With DFT-PBE, we obtain for a sheet of CoCl2 a conduction band minimum below the vacuum level of 5.89 eV.

With DFT-PBEsol, we obtain for rhombohedral CdO$_{6}$W$_{2}$Zn (space group R32) (ε$_{biax}$ = -4.5% in the (0001) plane) an out-of-plane strain ε$_{⊥}$ for the (0001) orientation of 11.34 %.

With DFT (LDA), we obtain for tetragonal O$_{5}$TiW (space group I4mm) (at 1.5 GPa) a V/N of 16.9 A^3/atom.

Calculations on TaWSSe3 (space group Pm) (+3% uniaxial strain along [100]) with r2SCAN+D3(BJ) yield a unit-cell parameter a of 5.974 angstrom, a unit cell dimension b of 3.318 angstrom, a lattice constant c of 12.79 angstrom, a crystal density of 8.303 g/cc, a mean nearest-neighbour (NN) spacing of 2.501 angstrom and a shortest W nearest-neighbour distance of 2.428 angstrom.

Calculations on BN (space group Fmm2) (-1.2% biaxial strain in the (010) plane) with rev-vdW-DF2 yield a wavenumber of the lowest-lying optical phonon at the Brillouin zone centre (negative if imaginary) of 737.4 1/cm.

With DFT-PBEsol, we obtain for monoclinic Ga$_{6}$NbTa (space group C2/m) a near-Fermi-level density of states (DOS, window half-width ≈ 0.2 eV) of 0.170 states/eV per atom.

Calculations on orthorhombic CrO$_{9}$W$_{2}$ (space group Cmmm) with PET-OMat-S (machine-learned potential) (remark: without LO-TO splitting) yield a highest phonon wavenumber at q = 0 (without LO–TO splitting) of 896 1/cm.

With PBE+D3(BJ), we obtain for trigonal Mo$_{3}$S$_{4}$Se$_{4}$W (space group P3m1) (ε$_{biax}$ = +1% in the (0001) plane) a directionally averaged hole effective mass (harmonic mean) of 0.829 m₀, an E$_{strain}$ of 2.690 meV atom⁻¹ and a half-trace of the in-plane stress tensor (compression negative) of 2.458 GPa.

With PET-OMat-S (machine-learned potential), we obtain for tetragonal BiLaO$_{6}$Ti$_{2}$ (space group P4/mmm) a V/N of 12.6 A^3/atom.

Calculations on Be3MnAu3Ag (space group R3) with DFT-PBEsol yield a near-Fermi-level density of states (DOS, window half-width ≈ 0.4 eV) of 0.297 states/eV per atom and a maximum local spin moment of 3.698 μB.

With DFT-r2SCAN, we obtain for trigonal CNbTa (space group P3m1) (P3m1 configuration, 10% heteroatomic pairs) a near-Fermi-level density of states (DOS, window half-width ≈ 0.4 eV) of 0.322 states/eV per atom.

In the lab, O2Sn (phase not stated) shows a band gap of 3.6 eV (macroscopic bulk). With HSE06@PBE, we obtain for hexagonal O$_{2}$Sn (space group P6$_{2}$22) a calculated band gap of 3.66 eV.

When IK (B1 (NaCl-type), Fm-3m) is measured, the band gap is 6.2 eV. Calculations on B2 IK with DFT-PBEsol yield a calculated E$_{g}$^dir of 3.676 eV.

Calculations on tetragonal CeCsO$_{2}$ (space group P4/mmm) (-1% strain applied along the [001] axis) with PET-OMat-S (machine-learned potential) yield an E$_{strain}$ of 0.042 meV atom⁻¹ and an applied uniaxial stress (σ > 0 for tension) of -0.106 GPa.

With DFT-r2SCAN, we obtain for Cs2Ni2Cl3I3 (space group Cm) (spins alternating (001) planes) (remark: doubtful: it includes the strain energy of another functional's geometry) a ΔE relative to the ferromagnetic (FM) start of -6.20 meV per Ni atom.

In experiments on LiAlCl4 (P21/c), the volume is 24.63 Å³/atom (diffraction). With revPBE+D3(BJ), we obtain for LiAlCl4 (space group P-4m2) a V/N of 19.4 A^3/atom.

Calculations on orthorhombic Fe$_{2}$Ni$_{5}$Pt (space group Pmm2) (+2% strain applied along the [001] axis) with DFT-PBEsol yield a maximum first-shell bond length around nickel of 2.594 angstrom and a mean strain normal to the load axis of -0.705 %.

With PET-OMat-S (machine-learned potential), we obtain for trigonal N$_{3}$TiWZr (space group P3m1) a V/N of 10.6 A^3/atom.

With WC, we obtain for Cd2STe (space group P4/mmm) a near-Fermi-level density of states (DOS, window half-width ≈ 0.2 eV) of 0.244 states/eV per atom and an average Fermi velocity of 4.974 10⁵ m/s.

Calculations on tetragonal Al$_{2}$Ir (space group P4/mmm) (+1.5% strain applied along the [110] axis) with revTPSS yield a near-Fermi-level density of states (DOS, window half-width ≈ 0.2 eV) of 0.332 states/eV per atom and an average Fermi velocity of 8.252 10⁵ m/s.

Calculations on Mo2PtNi (space group Pmmm) (on the lattice of Fe2PtNi) with LDA (VWN) yield a calculated band gap of 0.00 eV.

With PET-MAD-S 1.6+D3(BJ) (machine-learned potential), we obtain for 2H-S$_{2}$Sn (+1% strain applied along the [1$\bar{1}$00] axis) a wavenumber of the lowest-lying optical phonon at the Brillouin zone centre (negative if imaginary) of 202.3 1/cm.

Calculations on trigonal NbS$_{4}$Se$_{4}$W$_{3}$ (space group P3m1) with PBE+D3(BJ) yield a crystal density of 7.996 g/cc, a mean nearest-neighbour (NN) spacing of 2.475 angstrom, a unit-cell parameter a of 3.253 angstrom, a lattice constant c of 24.66 angstrom and a ⟨d⟩ from the W site to its 6 NNs of 2.496 angstrom.

Calculations on orthorhombic BiFeO$_{6}$PbTi (space group Imm2) (ε$_{biax}$ = -1.5% in the (100) plane) with DFT-r2SCAN yield a net magnetic moment μ of 0.50 μB per atom.

With DFT-PBEsol, we obtain for tetragonal Co$_{6}$FePt (space group P4/mmm) a near-Fermi-level density of states (DOS, window half-width ≈ 0.2 eV) of 1.183 states/eV per atom, a spin polarization near the Fermi level of -60.11 % and a maximum local spin moment of 2.541 μB.

With DFT-r2SCAN, we obtain for trigonal S$_{2}$SeSn$_{3}$ (space group P$\bar{3}$m1) a wavenumber of the lowest-lying optical phonon at the Brillouin zone centre (negative if imaginary) of -63.27 1/cm.

With DFT-r2SCAN, we obtain for rhombohedral Si$_{2}$TaZr (space group R$\bar{3}$m) (ε$_{biax}$ = -1% in the (0001) plane) a V/N of 18.0 A^3/atom.

Calculations on LiGaS2 (space group P3m1) with DFT-PBEsol yield a formation energy from the elements of -0.92 eV atom⁻¹.

Calculations on trigonal C$_{4}$NbSi$_{3}$ (space group P3m1) with vdW-DF2 (remark: doubtful: it includes the strain energy of another functional's geometry) yield a formation energy from the elements of -0.07 eV atom⁻¹.

As measured, unstrained FeNi3 (Cu3Au type, Pm-3m) has an ordered moment of 2.97 μB (for Fe, ordered, neutron diffraction). Calculations on L12 FeNi$_{3}$ (space group Pm$\bar{3}$m) (ε$_{biax}$ = -3% in the (001) plane) with DFT-PBE yield a density of states at the Fermi level of 0.786 states/eV per atom, an average Fermi velocity of 3.078 10⁵ m/s, a spin polarization near the Fermi level of -62.20 %, a maximum local spin moment of 2.867 μB, an E$_{strain}$ of 19.06 meV atom⁻¹ and a half-trace of the in-plane stress tensor (compression negative) of -9.583 GPa.

Calculations on trigonal BiGeSb$_{3}$Se$_{7}$ (space group P3m1) with DFT (LDA) (remark: without LO-TO splitting) yield a highest phonon wavenumber at q = 0 (without LO–TO splitting) of 209 1/cm.

Calculations on trigonal BiGe$_{2}$SbTe$_{5}$ (space group P3m1) with r2SCAN+rVV10 yield a crystal density of 6.727 g/cc, a mean nearest-neighbour (NN) spacing of 2.997 angstrom, a unit-cell parameter a of 4.276 angstrom and a ⟨d⟩ from the Bi site to its 6 NNs of 3.149 angstrom.